Task: estimate the r2SCAN meta-GGA result for PtNiGe (1 0 0) (space group Pmmn, No. 59) (4.2 Å film).
Answer: calculated E_gap 0.00 eV

Task: estimate the HSE03 result for a sheet of ScNbP2Br2 (space group Pm) (3 layers).
Answer: calculated E_gap 1.20 eV

Task: estimate the r2SCAN meta-GGA result for Sr4H3F5 (space group P-43m).
Answer: calculated E_gap 5.13 eV

When bulk CdZnSe2 (alloy, F-43m) is measured, the band gap is 2.1 eV (experimental value quoted from Adachi's 2009 compilation).
Q: What does HSE06@PBE give for CdZnSe2 (11-20) (space group P3m1, No. 156) (4.1 Å film)?
A: The calculated E_gap is 3.29 eV.

In experiments on MgTa2O6 (P42/mnm), the optical gap is 4.28 eV (at an unstated temperature, from the absorption edge in transmission, on a single crystal).
Task: estimate the DFT (PBE) result for a (0 0 1) slab of MgTa2O6 (magnesium tantalate) (space group P4_2/mnm, No. 136) (4.6 Å film).
Answer: calculated E_gap 1.60 eV

In the lab, ZrO2 (phase not stated) shows a band gap of 5.8 eV (gate oxide).
Task: estimate the DFT (PBE) result for ferroelectric orthorhombic zirconia (1 0 0) (10.5 Å film).
Answer: calculated E_gap 3.66 eV

In the lab, bulk Ga2PAs (alloy, F-43m) shows a band gap of 2.0 eV (300 K).
Task: estimate the HSE06@PBE result for CuPt-ordered Ga2PAs (11-20) (4.0 Å film).
Answer: calculated E_gap 2.44 eV

Experiment gives bulk Si (cubic, Fd-3m) a band gap of 1.11 eV.
Task: estimate the HSE06 hybrid DFT result for the (110) surface of diamond cubic Si (space group Fd-3m) (17.4 Å film, hydrogen-capped).
Answer: calculated E_gap 1.51 eV

Q: What does HSEsol give for Sc2TiSiO7 (space group Cm, No. 8)?
A: The calculated E_gap is 5.84 eV.

Q: What does HSE06 hybrid DFT give for the (010) surface of orthorhombic CsPbBr3 (space group Pnma) (9.1 Å film)?
A: The calculated E_gap is 4.10 eV.

Task: estimate the r2SCAN meta-GGA result for FeCoSi4 (space group C2/m).
Answer: calculated E_gap 0.00 eV

Task: estimate the HSE06@PBE result for MgZnF4 (space group P-42_1m, No. 113).
Answer: calculated E_gap 7.14 eV

Task: estimate the r2SCAN meta-GGA result for WSn2 (0001) (space group P6_222, No. 180) (15.0 Å film).
Answer: calculated E_gap 0.00 eV

Q: What does WC give for a (100) film of CoAl (about 8 Å thick (on the ordered crystal's own axes), with Ga for the outermost Al)?
A: The calculated E_gap is 0.00 eV.

Task: estimate the HSE06@PBE result for Te5Se (1 0 0) (space group C2, No. 5) (11.7 Å film).
Answer: calculated E_gap 0.99 eV

Measurements on MoTe2 (P63/mmc) find an optical gap of 1.1 eV (nanostructure, 1 layer, absorption spectrum).
Task: estimate the HSE03 result for a 2D form of alpha-molybdenum ditelluride (3 layers).
Answer: calculated E_gap 1.21 eV

Task: estimate the HSE06 hybrid DFT result for Hf2ZrTiO8 (space group P-42m).
Answer: calculated E_gap 5.14 eV

As measured, bulk In2O3 (corundum (α), R-3c) has an optical gap of 3.7 eV.
Q: What does HSE06@PBE give for corundum-type indium oxide (0001) (space group R-3c, No. 167) (4.8 Å film)?
A: The calculated E_gap is 2.75 eV.

Task: estimate the PBE+D3(BJ) result for MgPbO2 (space group P4/nmm, No. 129).
Answer: calculated E_gap 1.83 eV

In experiments on GaP (F-43m), the band gap is 2.27 eV (zincblende, 300 K).
Q: What does HSE06@PBE give for zinc blende gallium phosphide?
A: The calculated E_gap is 2.26 eV.

In the lab, InSe (gamma, layered, R3m) shows an optical gap of 1.9 eV (few layers, 2 layers, photoluminescence).
Task: estimate the PBE0@PBE result for a 2D form of 3R-indium monoselenide (2 layers).
Answer: calculated E_gap 2.24 eV

Q: What does GFN1-xTB (tight binding) give for a 2D form of Zr2TiSe6?
A: The calculated E_gap is 0.00 eV.

Task: estimate the HSE06 hybrid DFT result for P2Te3 (space group Pnma, No. 62).
Answer: calculated E_gap 0.67 eV

Q: What does AM05 give for Na3SbSe2S2 (space group Fmm2)?
A: The calculated E_gap is 1.36 eV.